DFT results

- KBiRu2O6 (Imm2), -1.5% uniaxial strain along [001]: rSCAN magnetization M 0.40 Bohr magnetons per atom
- BiSBr, two-dimensional (2D) nanosheet, biaxial strain ε_∥ = +1.5%: DFT-PBE calculated bandgap energy 1.62 eV
- ZrNbN2 (P4/mmm): DFT-PBEsol density of electronic states g(E) within roughly 0.4 eV on either side of the Fermi level 0.407 states/eV per atom
- CoPt2Si6 (Immm): MACE-MPA-0 (machine-learned potential) lowest optical phonon frequency at Γ (imaginary shown as negative) 63.72 cm^-1
- ordered Nb0.5Ta0.5 (Pm-3m): rSCAN E_f 0.01 eV per atom
- rock-salt BN: DFT (LDA) (remark: doubtful: it includes the strain energy of another functional's geometry) E_f 0.11 eV per atom; vs measured: BN (hexagonal, P63/mmc): formation enthalpy -252.5 kJ/mol (298 K)
- Sr2HfZrO6 (C2/m): DFT-r2SCAN ρ_calc 6.519 g/cc, mean nearest-neighbour (NN) spacing 2.164 Å, unit cell dimension a 10.02 Å, cell length b 5.803 Å, lattice parameter c 5.824 Å, conventional-cell β 125.5 degrees
- L12 TaCo3 (Pm-3m), +1.5% biaxial strain in the (111) plane: DFT-PBEsol volume 11.8 Å³ per atom; vs measured: unstrained TaCo3 (Pm-3m): volume 12.36 Å³/atom (diffraction)
- TiIrO4 (Cmmm), +2% uniaxial strain along [001]: DFT (LDA) density of electronic states g(E) within roughly 0.2 eV on either side of the Fermi level 0.370 states/eV per atom
- Li4AgF5 (R-3m), +2% biaxial strain parallel to (0001): DFT-PBE unit cell dimension a 2.988 Å, lattice parameter c 38.38 Å, ρ_calc 3.872 g/cc, mean nearest-neighbour (NN) spacing 2.108 Å, min. Ag–1NN distance 2.511 Å, first-shell Ag bond distance (max.) 2.511 Å
- TaSbV2O10 (P4), +0.8% biaxial strain parallel to (001): DFT-PBEsol strain along the (001) plane normal -0.117 %
- rock-salt AgCl, (001) plane strained biaxially by +2%, remaining dimensions unchanged: GFN1-xTB (tight binding) calculated bandgap energy 1.86 eV; vs measured: unstrained AgCl (rock-salt, Fm-3m): band gap 3.2 eV (300 K, indirect)
- NbVO4 (Cmmm), +2.25% biaxial strain parallel to (001): DFT-PBEsol (remark: not the ground state) volume 11.0 Å³ per atom
- CaSrSn2O6 (Amm2): DFT-PBEsol CBM effective mass 0.21 m_0
- In5Bi3 (I4/mcm), uniaxially strained by +1.5% along [110]: SevenNet-0 (machine-learned potential) volume 29.9 Å³ per atom
- Bi5SbS9, two-dimensional (2D) nanosheet, biaxial strain ε_∥ = +2%: DFT-PBE strain energy 5.525 meV atom⁻¹, mean in-plane 2D stress (positive = tensile) 1.614 N/m
- rock-salt KBr: DFT-r2SCAN unit cell dimension a 6.608 Å, ρ_calc 2.739 g/cc, mean nearest-neighbour (NN) spacing 3.304 Å, min. K–1NN distance 3.304 Å, first-shell K bond distance (max.) 3.304 Å; vs measured: a = 6.597 Å (rock salt), density 2.75 g/cm³ (rocksalt)
- tetragonal BaFe2As2 (I4/mmm), -0.5% biaxial strain parallel to (001): PET-MAD-S 1.6 (machine-learned potential) strain energy 0.429 meV atom⁻¹, average of the two in-plane principal stresses (tension taken as positive) -0.674 GPa
- cubic RuSe2: HSE03 calculated bandgap energy 0.87 eV; vs measured: band gap 0.9 eV
- SnGe3TeSe3 (Pm), +0.8% biaxial strain in the (001) plane: optB86b-vdW hole effective mass m_h* harmonically averaged over directions 0.408 m_0
- GeSiCSn (R3m), -2% biaxial strain parallel to (0001): DFT-PBE density of electronic states g(E) within roughly 0.2 eV on either side of the Fermi level 0.066 states/eV per atom, strain energy 11.13 meV atom⁻¹, average of the two in-plane principal stresses (tension taken as positive) -4.671 GPa
- RbVMnO6 (Imma), +1.5% biaxial strain parallel to (100): DFT (LDA) unit cell dimension a 6.665 Å, cell length b 6.994 Å, lattice parameter c 9.764 Å, ρ_calc 4.193 g/cc, mean nearest-neighbour (NN) spacing 1.934 Å, min. Mn–1NN distance 1.756 Å
- ordered WSe1.25Te0.75 (P3m1): PBE0@PBE calculated bandgap energy 1.62 eV
- Ba2H3NO6 (P-62m), +2.4% biaxial strain parallel to (0001): DFT-PBEsol volume 13.3 Å³ per atom; vs measured: unstrained Ba2H3NO6 (P-62m): volume 13.09 Å³/atom (150 K, diffraction)